Relaxed structures from a DFT study of Zr on Ge's site in GeO2 (P42/mnm)

They can include metastable forms and reference structures, such as a clean host or a free molecule. Learned potentials proposed many of the starting structures, and made any amorphous part.

A periodic cell (Ge31O64Zr), relaxed in r2SCAN with forces of up to 0.33 eV/Å left:
96
Lattice="0 8.8233 -5.7402 8.8233 0 -5.7402 -8.8233 0 -5.7402" pbc="T T T"
O 0.881 7.929 -15.685
O -1.351 7.455 -14.342
Ge 0.018 8.802 -14.287
O 0.86 3.545 -12.926
O -0.865 5.255 -12.906
Ge -2.206 6.615 -12.911
Ge 2.218 6.603 -12.912
O 0.868 7.948 -12.883
O -3.555 7.963 -12.916
O 5.273 7.958 -12.927
O 1.433 1.436 -11.481
O -1.309 3 -11.482
Ge 0.009 4.399 -11.482
O 1.358 5.74 -11.482
O -3.072 5.76 -11.482
O 7.382 7.391 -11.483
O -5.772 7.479 -11.481
O -1.349 7.472 -11.482
O 3.078 7.464 -11.482
Ge -4.417 8.819 -11.482
Ge 4.421 8.811 -11.482
O -3.565 3.56 -10.064
O -0.865 5.255 -10.058
Ge -2.205 6.616 -10.053
Ge 2.218 6.602 -10.052
O 0.869 7.949 -10.082
Ge -2.242 2.239 -10.013
Ge 2.247 2.238 -10.032
O 0.861 3.545 -10.037
O 5.264 3.554 -10.043
O -5.274 5.276 -10.044
O 3.554 5.267 -10.041
Ge -6.622 6.617 -10.032
Ge 6.585 6.574 -10.033
O -3.555 7.964 -10.048
O 5.273 7.958 -10.038
O -0.918 0.919 -9.833
Ge 0.018 8.803 -8.678
O 1.371 1.342 -8.603
O -3.112 1.378 -8.591
O 5.711 1.379 -8.633
O -5.748 3.072 -8.629
O -1.384 3.113 -8.591
O 3.075 3.072 -8.594
O 7.44 3.111 -8.633
Ge -4.415 4.412 -8.611
Ge -0.002 4.413 -8.611
Ge 4.408 4.413 -8.612
O -7.465 5.735 -8.597
O -3.073 5.743 -8.63
O 1.357 5.738 -8.626
O 5.75 5.743 -8.595
O -5.745 7.468 -8.598
O -1.349 7.453 -8.621
O 3.081 7.465 -8.627
Ge 4.408 8.822 -8.611
O 0.885 7.935 -7.279
O -5.276 0.855 -7.178
O 3.568 0.865 -7.165
Ge -6.577 2.237 -7.191
Ge -2.212 2.21 -7.17
Ge 2.204 2.201 -7.17
Ge 6.581 2.239 -7.21
O 0.853 3.547 -7.176
O -3.559 3.554 -7.18
O 5.259 3.56 -7.16
O -5.268 5.269 -7.183
O -0.856 5.274 -7.176
O 3.549 5.275 -7.179
Ge -2.24 6.574 -7.191
Ge 2.202 6.619 -7.191
O -0.86 0.862 -7.15
Ge -0.006 0.002 -5.742
Zr 8.712 0.11 -5.74
O -3.074 1.349 -5.743
O 1.351 1.343 -5.742
O 5.823 1.304 -5.742
O -5.729 3.097 -5.742
O -1.355 3.074 -5.742
O 3.058 3.073 -5.742
Ge -4.41 4.408 -5.742
Ge 0.002 4.414 -5.742
Ge 4.39 4.431 -5.741
O -3.097 5.724 -5.741
O 1.346 5.764 -5.742
O -5.273 0.857 -4.307
O -0.862 0.861 -4.334
O 3.568 0.864 -4.318
Ge -2.213 2.21 -4.315
Ge 2.205 2.203 -4.313
O 0.854 3.549 -4.308
O -0.855 5.275 -4.306
Ge -4.416 -0.001 -2.872
O 1.368 1.345 -2.881
Ge -0.002 4.413 -2.872
O -0.92 0.917 -1.652
